Calculated properties

Mg2PbSnSe4 in P2/m, No. 10
functional: PET-MAD-S 1.6 (machine-learned potential)
volume: 24.5 Å³/atom

KRbH2F4 in I422, No. 97, at 2 GPa
functional: PET-MAD-S 1.6 (machine-learned potential)
volume: 13.6 Å³/atom

In3GaAs3Sb in Pm, No. 6
functional: PBEsol
volume: 28.3 Å³/atom

33R-SiC
functional: Tersoff (force field)
volume: 9.8 Å³/atom
experiment: SiC (P3m1): volume = 10.33 Å³/atom (diffraction)

Hf2TaNbSi2 in Immm, No. 71
functional: PBEsol
remark: doubtful: it relaxed to a cell whose proportions differ from the given one's by over 8%
volume: 17.4 Å³/atom

Pt2CuAl in P4/mmm, No. 123
functional: SevenNet-l3i5 (machine-learned potential)
volume: 14.1 Å³/atom

CdAl4P4Te in R3m, No. 160
functional: SevenNet-0 (machine-learned potential)
volume: 23.0 Å³/atom

cubic perovskite BaNbO3 in Pm-3m
functional: HSE03+SOC
volume: 13.6 Å³/atom
experiment: volume = 13.18 Å³/atom (diffraction)

Ga2AlBAs4 in P3m1, No. 156
functional: r2SCAN+SOC
volume: 20.5 Å³/atom

KVCl6 in F-43m
functional: HSE06
volume: 30.2 Å³/atom

CrF6 in R-3, at 1 GPa
functional: rVV10
volume: 12.0 Å³/atom

HfIrGa5 in P4/mmm, No. 123
functional: LDA
volume: 16.3 Å³/atom